First-principles data

When TaWMoS6 (P3m1) (+0.75% biaxial strain in the (0001) plane) is calculated with r2SCAN+D3(BJ), the volume is 18.5 Å³/atom.

We ran WC on α-Cr<sub>2</sub>O<sub>3</sub> and found that its theoretical smallest direct gap is 1.607 eV. When Cr2O3 (corundum, R-3c) is measured, the smallest direct gap is 3.2 eV (film, 300 K, UV-Vis-IR absorption).

We ran MACE-MPA-0 (machine-learned potential) on Cd1 Ni1 O2 (Fd-3m) and found that its lowest optical phonon at the zone centre (negative if imaginary) is 108.6 cm⁻¹.

When Fe1 O3 Sb1 (P4mm) is calculated with DFT (PBEsol) (remark: not the ground state), the largest spin moment on one atom is 3.817 μB.

When Bi1 F6 O4 V3 (I4/mmm) is calculated with PBE+U, the lattice constant a is 7.386 Å and the lattice constant c is 10.53 Å.

We ran PET-OMAD-S (machine-learned potential) on Sb1 Sn1 (P6<sub>3</sub>/mmc) and found that its volume is 28.5 Å³/atom. Experimentally, Sb1 Sn1 (Fm-3m) has a volume of 28.79 Å³/atom (diffraction).

When Cu2 Ge1 Te4 Zn1 (I-4) ((001) in-plane biaxial strain of -1.6%) is calculated with DFT (PBEsol), the energy relative to the unstrained cell is 3.082 meV/atom and the mean in-plane stress, positive in tension is -1.173 GPa.

When BaLi2Se2 (I4/mmm) is calculated with GW (G0W0@PBE), the theoretical band gap is 2.99 eV.

When Mn3 Pt1 (P6<sub>3</sub>/mmc) (+1.5% axial strain in the [1-100] direction) is calculated with r2SCAN meta-GGA (remark: doubtful), the density of states at the Fermi level is 0.441 states/eV per atom.

We ran DFT (PBE) on O4 Ru1 Ti1 (P-42<sub>1</sub>m) (uniaxial strain ∥ [001]: +1%, transverse dimensions constant) and found that its density of states within about 0.4 eV of the Fermi level is 0.536 states/eV per atom, its energy relative to the unstrained cell is 1.030 meV/atom and its uniaxial stress, positive in tension is 3.007 GPa.

We ran r2SCAN meta-GGA on TiO<sub>2</sub> (anatase) (+2.4% equibiaxial strain in (001), other strain components zero) and found that its mean electron effective mass is 0.67 m_e. As measured, unstrained TiO2 (anatase, I41/amd) has an electron mass of 1 m_e (approximate).

When Ca1 Sr1 (P4/mmm) is calculated with r2SCAN meta-GGA, the theoretical band gap is 0.00 eV.